With DFT (PBEsol), we obtain for antiperovskite Ca3PbO a cell volume per atom of 22 A^3/atom. As measured, it has a volume of 22.77 Å³/atom (diffraction).
Calculations on ordered Cd0.25Hg0.75S (space group P3m1) with DFT (PBEsol) yield a formation energy of -0.3 eV atom⁻¹.
With HSE06 hybrid DFT, we obtain for SiGe3O8 (space group C2) a calculated band gap of 5.8 eV.
With DFT (PBE), we obtain for SrSnO3 (space group P4/mbm) (-0.8% (001) biaxial strain) a calculated band gap of 1.5 eV. In the lab, unstrained SrSnO3 (Pnma) shows a band gap of 4.0 eV (approximate value).
With PET-OMat-S (machine-learned potential), we obtain for Ir3Ni3GeSi2 (space group P-6) (remark: without LO-TO splitting) a highest Γ-point phonon frequency of 393 cm^-1.
Calculations on rocksalt PbSe (space group Fm-3m) (+1% (001) biaxial strain) with PBE+rVV10L (remark: without LO-TO splitting) yield a highest Γ-point phonon frequency of 50 cm^-1. When unstrained PbSe (Fm-3m) is measured, the zone-centre TO phonon is 44 cm⁻¹ (300 K).
With DFT (PBE), we obtain for Sc5AlN6 (space group P-6m2) a hole effective mass (harmonic mean over directions) of 0.362 m_e.
Calculations on diamond-cubic Ge (space group Fd-3m) with GFN1-xTB (tight binding) yield a G_Hill of 34.38 GPa, an isotropic Young's modulus in the Voigt–Reuss–Hill (VRH) scheme of 88.54 GPa, an elastic stiffness c11 of 105.8 GPa, an elastic stiffness c12 of 51.44 GPa, an elastic stiffness c44 of 40.23 GPa and a νH of 0.288. Measurements on it find a shear modulus of 53.82 GPa (298 K, quasi-isotropic), a Young's modulus of 129 GPa, a C11 of 128.8 GPa (300 K), a C12 of 48 GPa (single crystal, 300 K), a C44 of 68 GPa (cubic) and a Poisson's ratio of 0.278 (diamond cubic, 125 to 375 K).
With DFT (PBEsol), we obtain for La2Ni8InGa (space group P-6m2) (remark: doubtful: the average over energy may be far from the value at the Fermi level itself, and can even change the other way) a density of electronic states g(E) within roughly 0.4 eV on either side of the Fermi level of 0.707 states/eV per atom.
With r²SCAN+D3(BJ), we obtain for P (space group Cmce) (+2.4% (010) biaxial strain) a cell volume per atom of 20 A^3/atom. When unstrained P (Cmce) is measured, the volume is 19.03 Å³/atom (293 K, diffraction).
Calculations on Pb2CuWSe6 (space group I4/m) with DFT (PBE) yield a density of electronic states g(E) within roughly 0.2 eV on either side of the Fermi level of 0.698 states/eV per atom.
Calculations on PdNiGe2 (space group Pmn2_1) ((001) in-plane biaxial strain of +3.6%, no out-of-plane cell relaxation) with SevenNet-0 (machine-learned potential) yield a strain energy Es of 20.14 meV per atom and a mean in-plane stress (negative in compression) of 4.898 GPa.
Calculations on HfTi3Si4 (space group P21/m) with WC yield a calculated band gap of 0.0 eV.
Calculations on InSb3Se2Te4 (space group Cm) with r2SCAN meta-GGA (remark: doubtful: it includes the strain energy of another functional's geometry) yield a formation energy of -0.2 eV atom⁻¹.
Calculations on In5GaAl2N8 (space group Cm) (-3.6% biaxial strain in the (001) plane) with HSE06@PBE yield a calculated band gap of 1.6 eV.
Calculations on Cd3SnSe4 (space group Cmmm) with DFT (PBEsol) yield a formation energy of -0.5 eV atom⁻¹.
Calculations on Hf2WTiO8 (space group Pm) (-2.4% (001) biaxial strain) with DFT (PBEsol) yield a longest center-to-vertex distance in the W coordination polyhedron of 2.037 Å and an out-of-plane strain normal to (001) of 3.035 %.
With GW (G0W0@PBE), we obtain for MgF2 (space group P3_121) a calculated Eg (direct) of 11.32 eV. When MgF2 (P42/mnm) is measured, the band gap is 12.4 eV (reflectance).
With PET-OMat-S (machine-learned potential), we obtain for NaFeMnO4 (space group Imma) (-1.5% [001] uniaxial strain) a cell volume per atom of 12 A^3/atom.
Calculations on La4Pt3O10 (space group I4/mmm) (on the lattice of La4Ni3O10) with r2SCAN meta-GGA yield a density of electronic states g(E) within roughly 0.4 eV on either side of the Fermi level of 0.157 states/eV per atom.
With DFT (PBE), we obtain for HfNb5N6 (space group Cmmm) a cell volume per atom of 11 A^3/atom.
With PET-OMat-S+D3(BJ) (machine-learned potential), we obtain for CdSnO2 (space group P4/nmm) (at 1 GPa) a cell volume per atom of 16 A^3/atom.
Calculations on 4H-SiC (space group P63mc) (started as P63mc (form 2)) with WC yield a formation energy of -0.3 eV atom⁻¹. In experiments on it, the formation enthalpy is -66.6 kJ/mol (4H).
Calculations on Ca2ZnMoO6 (space group I4/m) with r2SCAN meta-GGA yield a formation energy of -2.6 eV atom⁻¹.
With DFT (PBEsol), we obtain for GaIn2 (space group P-3m1) a density of electronic states g(E) within roughly 0.2 eV on either side of the Fermi level of 0.385 states/eV per atom and an average Fermi velocity of 13.27 10⁵ m/s.
Calculations on alpha-CuInSe2 with DFT (PBEsol) yield a cell volume per atom of 24 A^3/atom. Experimentally, it has a volume of 24.26 Å³/atom (diffraction).
With DFT (PBEsol), we obtain for CoNi3Ge2Si2 (space group Pm) a shortest bond length from Ge to its first coordination sphere of 2.309 Å and a longest center-to-vertex distance in the Ge coordination polyhedron of 2.758 Å.
With DFT (PBEsol), we obtain for Ge13C3 (space group Cm) a cell volume per atom of 18 A^3/atom.
Calculations on La (space group Fm-3m) (at 8 GPa) with DFT (PBE) yield a K0 of 47 GPa. Experiment gives La (hexagonal, P63/mmc) at ambient pressure a bulk modulus of 28 GPa.
With DFT (PBE), we obtain for CaAg4Sb2 (space group R-3m) (on the lattice of CaAg4Bi2) an avg. NN distance rNN of 2.933 Å and an average nearest-neighbor distance at the 10-coordinate Sb site of 3.126 Å.
With DFT-LDA, we obtain for ordered GeS0.25Se0.75 (space group Pm) (at 4 GPa) a calculated band gap of 0.3 eV. When GeS0.25Se0.75 (alloy, Pnma) is measured, the band gap is 1.27 eV (nanostructure, diffuse reflectance).
With DFT (PBE), we obtain for beta-Ge3N4 a cell length a of 8.122 Å, a lattice parameter c of 3.111 Å, a theoretical density of 5.118 g cm⁻³, an avg. NN distance rNN of 1.852 Å, a shortest bond length from Ge to its first coordination sphere of 1.850 Å and a longest center-to-vertex distance in the Ge coordination polyhedron of 1.863 Å. In the lab, Ge3N4 (P63/m) shows a = 8.038, c = 3.074 Å (powder). In the lab, Ge3N4 (rhombohedral, R-3) shows a density of 5.25 g/cm³ (pycnometry).